With PET-OMat-S+D3(BJ) (machine-learned potential), we obtain for In₃Ga₃SbP₅ (P31m) a shear modulus (Hill average) of 35.00 GPa, a Young's modulus (Hill average) of 89.33 GPa, a highest zone-centre vibration of the computed cell of 351.0 cm⁻¹ and an energy of mixing from InGaSb2 and InGaP2 in the P3m1 structure of -7.031 meV/atom.
Calculations on SiO₂ (Pna2₁) with Tersoff (force field) yield a volume of 15.8 Å³/atom. In the lab, SiO2 (P3221) shows a volume of 13.03 Å³/atom (diffraction).